Computed values

GGA-PBEsol run on CdHgZn2Se4 (P3m1) finished: crystallographic density Dx = 6.220 g/cm³, ⟨dNN⟩ = 2.512 angstrom, a = 4.131 angstrom, c-axis lattice parameter = 13.72 angstrom, average Se-site bond length (4 nearest neighbors) = 2.548 angstrom
GGA-PBEsol run on BaSO3 (P21/m) finished: crystallographic density Dx = 4.537 g/cm³, ⟨dNN⟩ = 1.785 angstrom, a = 4.616 angstrom, b-axis lattice constant = 5.456 angstrom, c-axis lattice parameter = 6.574 angstrom, conventional unit-cell parameter β = 106.0 degrees; vs expt.: density = 4.44 g/cm³ (monoclinic, 298 K)
GGA-PBEsol run on Cr3SiP (P-421m) finished: crystallographic density Dx = 5.443 g/cm³, ⟨dNN⟩ = 2.253 angstrom, a = 5.336 angstrom, c-axis lattice parameter = 4.609 angstrom, average Si-site bond length (14 nearest neighbors) = 2.815 angstrom
GGA-PBEsol run on Ba2ScNbO6 (P4/mmm) finished: crystallographic density Dx = 6.130 g/cm³, ⟨dNN⟩ = 2.161 angstrom, a = 4.088 angstrom, c-axis lattice parameter = 8.243 angstrom, average Sc-site bond length (6 nearest neighbors) = 2.091 angstrom
r²SCAN run on Zr5AuSn3 (P63/mcm) finished: crystallographic density Dx = 8.524 g/cm³, ⟨dNN⟩ = 2.912 angstrom, a = 8.746 angstrom, c-axis lattice parameter = 5.935 angstrom, average Au-site bond length (8 nearest neighbors) = 2.870 angstrom
GGA-PBEsol run on CoAl (P213), +1% uniaxial strain along [001] finished: crystallographic density Dx = 6.050 g/cm³, ⟨dNN⟩ = 2.364 angstrom, minimum first-shell distance around Al = 2.364 angstrom, longest center-to-vertex distance in the Al coordination polyhedron = 2.833 angstrom, mean transverse normal strain = -0.254 %; vs expt.: unstrained Co0.4989Al0.4989 (alloy, B2, Pm-3m): density = 6 g/cm³ (polycrystal)
GGA-PBEsol run on Pb2ZrRuO6 (R3m) finished: crystallographic density Dx = 8.857 g/cm³, ⟨dNN⟩ = 2.103 angstrom, a = 5.692 angstrom, c-axis lattice parameter = 14.09 angstrom, average Ru-site bond length (6 nearest neighbors) = 1.966 angstrom
GGA-PBE run on Ba2TiRuO6 (Fm-3m), I4/m starting geometry finished: crystallographic density Dx = 6.565 g/cm³, ⟨dNN⟩ = 2.178 angstrom, a = 8.071 angstrom, shortest interatomic distance involving Ru = 2.028 angstrom
DFT-LDA run on SrTiO2Se (Pmm2) finished: crystallographic density Dx = 4.908 g/cm³, ⟨dNN⟩ = 2.158 angstrom, b-axis lattice constant = 4.804 angstrom, average Sr-site bond length (2 nearest neighbors) = 2.946 angstrom
GGA-PBE run on GaAlSb2 (R3m) finished: crystallographic density Dx = 4.686 g/cm³, ⟨dNN⟩ = 2.694 angstrom, a = 4.402 angstrom, c-axis lattice parameter = 21.55 angstrom, average Sb-site bond length (4 nearest neighbors) = 2.695 angstrom
GGA-PBEsol run on Ni5Pd (P-3m1) finished: crystallographic density Dx = 9.822 g/cm³, ⟨dNN⟩ = 2.454 angstrom, a = 2.528 angstrom, c-axis lattice parameter = 24.42 angstrom, average Ni-site bond length (12 nearest neighbors) = 2.494 angstrom
GGA-PBE run on Sr2FeNbO6 (P4/mmm) (remark: not the ground state) finished: crystallographic density Dx = 5.461 g/cm³, ⟨dNN⟩ = 2.117 angstrom, a = 3.966 angstrom, c-axis lattice parameter = 8.119 angstrom, average Fe-site bond length (6 nearest neighbors) = 2.019 angstrom
GGA-PBEsol run on CdPbSSe (R3m) finished: crystallographic density Dx = 7.487 g/cm³, ⟨dNN⟩ = 2.815 angstrom, a = 4.076 angstrom, c-axis lattice parameter = 19.92 angstrom, average Cd-site bond length (6 nearest neighbors) = 2.784 angstrom
PBE+D3(BJ) run on NiO2 (R-3m), started as R-3m finished: crystallographic density Dx = 4.600 g/cm³, ⟨dNN⟩ = 1.880 angstrom, a = 2.814 angstrom, c-axis lattice parameter = 14.32 angstrom, shortest interatomic distance involving Ni = 1.880 angstrom
rev-vdW-DF2 run on WReSTe3 (P3m1) finished: crystallographic density Dx = 9.262 g/cm³, ⟨dNN⟩ = 2.621 angstrom, a = 3.484 angstrom, c-axis lattice parameter = 13.39 angstrom, average Re-site bond length (6 nearest neighbors) = 2.564 angstrom
GGA-PBEsol run on BaPbCl6 (R-3m) finished: crystallographic density Dx = 4.110 g/cm³, ⟨dNN⟩ = 2.640 angstrom, a = 9.577 angstrom, c-axis lattice parameter = 8.505 angstrom, mean first-shell distance at the Cl site = 2.542 angstrom
GGA-PBE run on diamond cubic Si (Fd-3m) finished: crystallographic density Dx = 2.279 g/cm³, ⟨dNN⟩ = 2.369 angstrom, a = 5.470 angstrom, average Si-site bond length (4 nearest neighbors) = 2.369 angstrom; vs expt.: density = 2328 kg/m³, or 2.328 g/cm³ (diamond, 298 K), a = 5.431 Å (diamond, 298 K)
PBE+D3(BJ) run on rhombohedral Sb2Se3 (R-3m) finished: crystallographic density Dx = 6.072 g/cm³, ⟨dNN⟩ = 2.836 angstrom, a = 4.024 angstrom, c-axis lattice parameter = 28.11 angstrom, average Sb-site bond length (6 nearest neighbors) = 2.889 angstrom; vs expt.: Sb2Se3 (R-3m): a = 4.02 Å (film, 15 nm, RHEED); Sb2Se3 (orthorhombic, Pnma): density = 5.81 g/cm³
GGA-PBEsol run on ZrGeO4 (Pmn21) finished: crystallographic density Dx = 5.689 g/cm³, ⟨dNN⟩ = 1.943 angstrom, a = 3.094 angstrom, b-axis lattice constant = 9.315 angstrom, c-axis lattice parameter = 4.615 angstrom, average Zr-site bond length (6 nearest neighbors) = 2.077 angstrom
GGA-PBEsol run on L21 TiCo2Sn, -1% [110] uniaxial strain finished: crystallographic density Dx = 8.766 g/cm³, ⟨dNN⟩ = 2.585 angstrom, minimum first-shell distance around Sn = 2.590 angstrom, longest center-to-vertex distance in the Sn coordination polyhedron = 2.603 angstrom, mean transverse normal strain = 0.303 %; vs expt.: unstrained TiCo2Sn (AlCu2Mn type, Fm-3m): density = 8.49 g/cm³ (X-ray density)
rev-vdW-DF2 run on 1T-HfSe2 (P-3m1) finished: crystallographic density Dx = 7.495 g/cm³, ⟨dNN⟩ = 2.674 angstrom, a = 3.734 angstrom, c-axis lattice parameter = 6.171 angstrom, average Hf-site bond length (6 nearest neighbors) = 2.674 angstrom; vs expt.: density = 7.46 g/cm³, a = 3.748 Å (CdI2 type)
GGA-PBEsol run on SnSi4 (R-3m) finished: crystallographic density Dx = 3.392 g/cm³, ⟨dNN⟩ = 2.393 angstrom, a = 3.992 angstrom, c-axis lattice parameter = 49.16 angstrom, average Sn-site bond length (4 nearest neighbors) = 2.534 angstrom
PBE+D3(BJ) run on ZrMo3S8 (P-6m2) finished: crystallographic density Dx = 4.825 g/cm³, ⟨dNN⟩ = 2.440 angstrom, a = 3.239 angstrom, c-axis lattice parameter = 24.08 angstrom, average Zr-site bond length (6 nearest neighbors) = 2.503 angstrom
GGA-PBEsol run on Hg3Sn (C2/m) finished: crystallographic density Dx = 11.90 g/cm³, ⟨dNN⟩ = 2.862 angstrom, a = 5.557 angstrom, b-axis lattice constant = 3.185 angstrom, c-axis lattice parameter = 11.46 angstrom, conventional unit-cell parameter β = 97.82 degrees
GGA-PBE run on LiMg2Ag (Fm-3m) finished: crystallographic density Dx = 3.643 g/cm³, ⟨dNN⟩ = 2.892 angstrom, a = 6.679 angstrom, average Ag-site bond length (8 nearest neighbors) = 2.892 angstrom
GGA-PBE run on NbN (Fm-3m) finished: crystallographic density Dx = 8.229 g/cm³, ⟨dNN⟩ = 2.210 angstrom, a = 4.419 angstrom, average Nb-site bond length (6 nearest neighbors) = 2.210 angstrom; vs expt.: density = 8.4 g/cm³ (fcc, 298 K), a = 4.41 Å (NaCl type (B1))
GGA-PBEsol run on TeSe (C2), C2 atomic arrangement with 33% mixed pairs finished: crystallographic density Dx = 5.890 g/cm³, ⟨dNN⟩ = 2.585 angstrom, a = 13.18 angstrom, b-axis lattice constant = 4.305 angstrom, c-axis lattice parameter = 7.280 angstrom, conventional unit-cell parameter β = 122.2 degrees
rev-vdW-DF2 run on Pb6C5Ge (P3m1) finished: crystallographic density Dx = 9.112 g/cm³, ⟨dNN⟩ = 2.350 angstrom, a = 3.832 angstrom, c-axis lattice parameter = 19.71 angstrom, mean first-shell distance at the Pb site = 2.331 angstrom
GGA-PBE run on SrPbTiSnS6 (F-43m) finished: crystallographic density Dx = 4.610 g/cm³, ⟨dNN⟩ = 2.621 angstrom, a = 9.803 angstrom, average S-site bond length (2 nearest neighbors) = 2.451 angstrom
rev-vdW-DF2 run on TiHfSe4 (P-3m1) finished: crystallographic density Dx = 6.491 g/cm³, ⟨dNN⟩ = 2.619 angstrom, a = 3.637 angstrom, c-axis lattice parameter = 12.11 angstrom, average Hf-site bond length (6 nearest neighbors) = 2.657 angstrom
GGA-PBEsol run on ScBiO3 (P63/mmc) finished: crystallographic density Dx = 6.668 g/cm³, ⟨dNN⟩ = 2.226 angstrom, a = 3.688 angstrom, c-axis lattice parameter = 12.77 angstrom, average Bi-site bond length (5 nearest neighbors) = 2.217 angstrom
GGA-PBEsol run on WCrO6 (P4/mmm) finished: crystallographic density Dx = 5.383 g/cm³, ⟨dNN⟩ = 1.834 angstrom, a = 3.727 angstrom, c-axis lattice parameter = 7.371 angstrom, average Cr-site bond length (6 nearest neighbors) = 1.837 angstrom